When CsNaBi<sub>2</sub>Ti<sub>4</sub>O<sub>12</sub> (space group Amm2) is calculated with DFT-HSE06, the cell volume per atom is 14.1 Å^3/atom. When AgCrTeF<sub>2</sub> (space group P4/mmm) (magnetic configuration: parallel) is calculated with DFT-PBEsol, the net magnetic moment μ is 0.66 μB/atom. When CaCuAsF (space group P4/nmm) (keeping the SrCuAsF lattice) is calculated with DFT-HSE06, the calculated energy band gap is 0.00 eV. When In5AlP6 (space group Pm) (+1.5% biaxial strain in the (010) plane) is calculated with DFT-PBEsol, the electron effective mass m* is 0.07 mₑ. We ran DFT-r2SCAN on Co<sub>2</sub>NiGa<sub>3</sub> (space group P4/mmm) and found that its density of states N(E) averaged over approximately E<sub>F</sub> ± 0.2 eV is 0.456 states/eV per atom. When Cd<sub>6</sub>TiO<sub>8</sub> (space group Fm-3m) (at 2 GPa) is calculated with GLLB-SC (remark: doubtful: the differences between the cells may be largely numerical noise or rounding), the electron effective mass m* is 0.26 mₑ. When LiLuNiPb (space group F-43m) (+0.5% isotropic strain within the (001) plane) is calculated with MS-B86bl, the cell volume per atom is 17.5 Å^3/atom. When hexagonal-diamond Ge (space group P63/mmc) (+3% biaxial strain in the (11-20) plane) is calculated with DFT-HSE06, the cell volume per atom is 24.1 Å^3/atom. Measurements on unstrained Ge (Fd-3m) find a volume of 22.63 Å³/atom (diffraction).